Calculated properties

When HfCrN2 (P-3m1) is calculated with MACE-MPA-0 (machine-learned potential), the stiffness matrix element C44 is 55.68 GPa, the ν_H is 0.259, the polycrystalline P-wave velocity is 5.070 km/s, the speed of sound (shear waves, polycrystal) is 2.890 km/s and the elastic Debye temperature θ_D is 434.3 K.
When IrRhAl2 (P4/mmm) is calculated with PET-OMat-S (machine-learned potential), the enthalpy of formation is -1.02 eV atom⁻¹.
We ran DFT (PBEsol) on a free-standing 2D crystal of MoSe2 (biaxial in-plane strain ε = +2.25%) and found that its effective mass of electrons is 0.46 m_e.
We ran r2SCAN meta-GGA on TaPtGe (P4/nmm) (under 6 GPa) and found that its lattice parameter along the a axis is 3.856 Å, its cell parameter along the c axis is 6.630 Å, its mass density is 15.12 g/cm3, its mean nearest-neighbour distance is 2.580 Å, its minimum distance from Ta to its nearest neighbors is 2.726 Å and its largest Ta–ligand distance in the first coordination shell is 2.850 Å.
When Ge5Si9 (Imm2) is calculated with MACE-MPA-0 (machine-learned potential), the V/N is 21.4 Å³/atom.
When Ta3NiGa2B (Fd-3m) is calculated with DFT (PBE), the lattice parameter along the a axis is 11.72 Å.
When Ga2NAs (P-4m2) is calculated with PET-OMAD-S (machine-learned potential), the stiffness matrix element C44 is 64.00 GPa, the ν_H is 0.256, the theoretical Vickers hardness (H_v, empirical model) is 9.136 GPa, the polycrystalline P-wave velocity is 5.651 km/s, the speed of sound (shear waves, polycrystal) is 3.237 km/s and the elastic Debye temperature θ_D is 421.2 K.
When rutile ZnF2 is calculated with DFT (PBE), the V/N is 12.2 Å³/atom. In the lab, it shows a volume of 11.56 Å³/atom (diffraction).
When Ge2Ga2Se5 (P-3m1) is calculated with rev-vdW-DF2, the mass density is 5.675 g/cm3, the mean nearest-neighbour distance is 2.641 Å, the lattice parameter along the a axis is 3.824 Å, the cell parameter along the c axis is 15.70 Å and the mean radius of the first coordination shell around the selenium site is 2.720 Å.
When WReS2Te2 (P-6m2) is calculated with r2SCAN+D3(BJ)-ATM+SOC, the calculated E_gap is 0.00 eV.
We ran rigid-ion Morse (force field) on MgCoO2 (R3m) (remark: not the ground state) and found that its Voigt–Reuss–Hill shear modulus is 31.46 GPa, its Hill Young's modulus E_H is 86.79 GPa, its stiffness matrix element C11 is 183.3 GPa, its stiffness matrix element C12 is 95.90 GPa, its stiffness matrix element C13 is 79.90 GPa and its stiffness matrix element C33 is 199.4 GPa.
When KCu2NbSe4 (Ama2) (under biaxial strain of -0.8% in the (001) plane) is calculated with DFT (PBE), the V/N is 26.8 Å³/atom. When unstrained KCu2NbSe4 (Ama2) is measured, the volume is 25.42 Å³/atom (diffraction).